## Ga<sub>2</sub>LuAlO<sub>6</sub> in R3
HSE06@PBE results
computed minimum vertical band gap: 5.645 eV

## ordered BiIn<sub>0.5</sub>Ga<sub>0.5</sub>O<sub>3</sub> in P-6m2, on the lattice of Y2InGaO6
PBE results
computed minimum vertical band gap: 2.106 eV

## ordered GaSe<sub>0.75</sub>S<sub>0.25</sub> in R3m
GW (G₀W₀@PBE) results
computed minimum vertical band gap: 1.799 eV

## KBaF3 in Pm-3m
HSE06@PBE results
computed minimum vertical band gap: 6.682 eV

## ordered Zr<sub>0.25</sub>Ti<sub>0.75</sub>O<sub>2</sub> in Pm, -1% uniaxial strain along [100]
AM05 results
computed minimum vertical band gap: 3.157 eV

## ordered AlP<sub>0.5</sub>As<sub>0.5</sub> in P3m1
HSE06@PBE results
computed minimum vertical band gap: 2.963 eV

## Sn<sub>2</sub>OH<sub>2</sub> in C2/m, -1.5% biaxial strain in the (010) plane
HSE06@PBE results
computed minimum vertical band gap: 0.773 eV

## Sc2Ge2O5 in P-3m1
r2SCAN results
computed minimum vertical band gap: 1.219 eV

## antiperovskite Ca<sub>3</sub>NSb, on the lattice of Ca3NBi
PBE0@PBE results
computed minimum vertical band gap: 2.011 eV

## ordered Mg<sub>0.5</sub>Zn<sub>0.5</sub>O in P3m1, +3% biaxial strain in the (0001) plane
vdW-DF-C09 results
remark: doubtful: it relaxed to a cell whose proportions differ from the given one's by over 8%
computed minimum vertical band gap: 2.104 eV
measured: Mg0.5Zn0.5O (alloy, P63mc): band gap 4.5 eV (film)

## ordered In<sub>0.75</sub>Ga<sub>0.25</sub>Se<sub>0.75</sub>S<sub>0.25</sub> in P3m1
r2SCAN+D4 results
computed minimum vertical band gap: 0.879 eV

## InGaO<sub>3</sub> in Cm
HSE06@PBE results
computed minimum vertical band gap: 2.889 eV
measured: InGaO3 (β-Ga2O3 type, C2/m): band gap 3.3 eV (approximate)

## Pb2HfSnO6 in R3m
PBEsol+U results
computed minimum vertical band gap: 2.917 eV

## InSe, free-standing 2D crystal, +1% biaxial strain in its plane
HSE06 results
computed minimum vertical band gap: 2.034 eV

## Sn2PF in Pmn21
rev-vdW-DF2 results
computed minimum vertical band gap: 0.933 eV

## La<sub>2</sub>O<sub>3</sub> in P6/mmm, started as P321
GW (G₀W₀@PBE) results
computed minimum vertical band gap: 2.998 eV
measured: La2O3 (C-form, Ia-3): optical gap 5.6 eV (film, onset of strong absorption, UV absorption edge)

## Na3Li3CdBr8 in C2/m
HSE06@PBE results
computed minimum vertical band gap: 4.503 eV

## SiS<sub>2</sub> in P4<sub>2</sub>/nmc, on the lattice of GeS2
PBE+D3(BJ) results
computed minimum vertical band gap: 1.770 eV

## ZrGeSi<sub>2</sub>O<sub>8</sub> in P3, at 4 GPa
r2SCAN results
computed minimum vertical band gap: 5.401 eV

## HfSeS in P-3m1, +1.5% biaxial strain in the (0001) plane
PBEsol0 results
computed minimum vertical band gap: 2.466 eV

## MgCdZnO<sub>3</sub> in Cm, +1.5% biaxial strain in the (001) plane, other dimensions held
HSE06@PBE results
computed minimum vertical band gap: 2.260 eV

## cubic BAs in F-43m
LDA results
computed minimum vertical band gap: 3.343 eV
measured: smallest direct gap 4.12 eV (zinc blende, 300 K, spectroscopic ellipsometry)

## Sb<sub>2</sub>WO<sub>6</sub> in Aea2
HSE06@PBE results
computed minimum vertical band gap: 2.450 eV
measured: Sb2WO6 (P-1): band gap 2.38 eV (nanostructure, UV-vis absorption edge of a suspension)

## YGaN<sub>2</sub> in P3m1
GW (G₀W₀@PBE) results
computed minimum vertical band gap: 1.701 eV